crystal, space group, system, measured, theory, remark, result
Na₂CuAs, "Cmcm, no. 63", -, -, HSE06 hybrid DFT, -, calculated lowest direct band-gap energy E_dir 1.363 eV
Rb₂CsKAg₄S₄, "C2/m, no. 12", "+2% biaxial strain in the (100) plane, other dimensions held", -, GW (G0W0 from r2SCAN), -, calculated lowest direct band-gap energy E_dir 1.263 eV
Mg₄HgO₅, "I4/m, no. 87", -, -, AM05, -, calculated lowest direct band-gap energy E_dir 2.050 eV
Na₂AcScSe₄, "P2/m, no. 10", -, -, HSE06 hybrid DFT, -, calculated lowest direct band-gap energy E_dir 2.604 eV
Hg₂SiS₄, "I-42m, no. 121", -, -, DD-r2SCANH, -, calculated lowest direct band-gap energy E_dir 2.652 eV
Cs₂SeBr₆, "Fm-3m, no. 225", -, -, RS-DDH, -, calculated lowest direct band-gap energy E_dir 3.463 eV
Hg2SnGeP4, I-4, -, -, SCAN0, -, calculated lowest direct band-gap energy E_dir 1.426 eV
InAlPSb, "Pmm2, no. 25", at 0.5 GPa, -, AM05, -, calculated lowest direct band-gap energy E_dir 0.368 eV
BiSbTe₂Cl₂, "Pm, no. 6", -, -, r2SCAN+D3(BJ), -, calculated lowest direct band-gap energy E_dir 1.384 eV
MgCd2BeS4, Pm, -, -, DFT (PBEsol), -, calculated lowest direct band-gap energy E_dir 1.896 eV
Mg2SeTe, P3m1, +2.25% shear strain between [0001] and [1-100], -, DFT (PBEsol), -, calculated lowest direct band-gap energy E_dir 1.695 eV
SrMg₂H₆, "P-31m, no. 162", -0.75% biaxial strain in the (11-20) plane, -, DFT (PBEsol), -, calculated lowest direct band-gap energy E_dir 2.701 eV
MgZn₄SSe₄, "I-4m2, no. 119", "+2% uniaxial strain along [001], other dimensions held", -, DD-r2SCANH, -, calculated lowest direct band-gap energy E_dir 3.094 eV
Sr₂GeSe₃, "P-3m1, no. 164", -, -, HSE12s, -, calculated lowest direct band-gap energy E_dir 2.229 eV
Zn₂GeO₄, "Imma, no. 74", -, Zn2GeO4 (R-3): band gap = 4.68 eV, HSE06 hybrid DFT, -, calculated lowest direct band-gap energy E_dir 3.410 eV
BaSbO3, R-3, -2.25% biaxial strain in the (11-20) plane, "unstrained BaSbO3 (breathing-distorted cubic perovskite, Fm-3m): smallest direct gap = 2.54 eV (powder, 300 K, diffuse reflectance spectroscopy)", HSE06 hybrid DFT, -, calculated lowest direct band-gap energy E_dir 2.777 eV; E(ε) − E(0) 10.71 meV per atom; mean in-plane stress σ_∥ (positive = tensile) -5.314 GPa
alpha-GeTe, "R3m, no. 160", +5.4% shear strain between [11-20] and [1-100], -, HSE06 hybrid DFT, -, calculated lowest direct band-gap energy E_dir 1.067 eV
BeZn₃S₂Se₂, "Amm2, no. 38", -, -, GW (G0W0 from r2SCAN), -, calculated lowest direct band-gap energy E_dir 3.438 eV
NaCaAs, "F-43m, no. 216", -, -, r2SCAN50, -, calculated lowest direct band-gap energy E_dir 4.434 eV
SrLiBi, "P-6m2, no. 187", -, -, r2SCAN meta-GGA, -, calculated lowest direct band-gap energy E_dir 0.920 eV
CdZn₃S₄, "P-4m2, no. 115", -, "Cd0.25Zn0.75S (alloy, P63mc): band gap = 3.2 eV (film, optical absorption)", HSE06 hybrid DFT, -, calculated lowest direct band-gap energy E_dir 2.827 eV
LaWN₃, "Pm, no. 6", -, LaWN3 (R3c): smallest direct gap = 2.2 eV (powder), HSE06 hybrid DFT, doubtful, calculated lowest direct band-gap energy E_dir 1.377 eV
Pb2HfO4, P42/mbc, -, -, HSE06 hybrid DFT, -, calculated lowest direct band-gap energy E_dir 3.384 eV
MgZnO₂, "C2/m, no. 12", at 5 GPa, "MgZnO2 (alloy, P63mc): band gap = 4.5 eV (film)", HSE06 hybrid DFT, -, calculated lowest direct band-gap energy E_dir 4.450 eV
Mg₂CdZnS₄, "I-42m, no. 121", -, -, PBEsol+D3(BJ)+U, -, calculated lowest direct band-gap energy E_dir 2.489 eV
ZrIrSb, F-43m, -3.6% biaxial strain in the (001) plane, "unstrained ZrIrSb (F-43m): smallest direct gap = 1.9 eV (powder, diffuse reflectance)", mBJ, -, calculated lowest direct band-gap energy E_dir 2.001 eV
Mg₂GeSiN₄, "I-4, no. 82", -, -, TASK, -, calculated lowest direct band-gap energy E_dir 5.049 eV
Hf₂ZrTiO₈, "Cmm2, no. 35", -1.2% biaxial strain in the (001) plane, -, DFT (PBEsol), -, calculated lowest direct band-gap energy E_dir 2.650 eV
SrCu₂Se₂, "I4/mmm, no. 139", -, -, PBEsol0, -, calculated lowest direct band-gap energy E_dir 2.247 eV
SnPt₂Se₆, "C2/m, no. 12", -, -, DFT-LDA, -, calculated lowest direct band-gap energy E_dir 0.770 eV
4H-SnS₂, -, +5.4% shear strain between [0001] and [1-100], "unstrained SnS2 (CdI2 type (C6), P-3m1): smallest direct gap = 2.88 eV (direct transition, optical absorption)", evGW0@r2SCAN, -, calculated lowest direct band-gap energy E_dir 2.876 eV
Ba2ZrTiO6, Fm-3m, -0.75% uniaxial strain along [111], -, r2SCAN0+SOC, -, calculated lowest direct band-gap energy E_dir 4.911 eV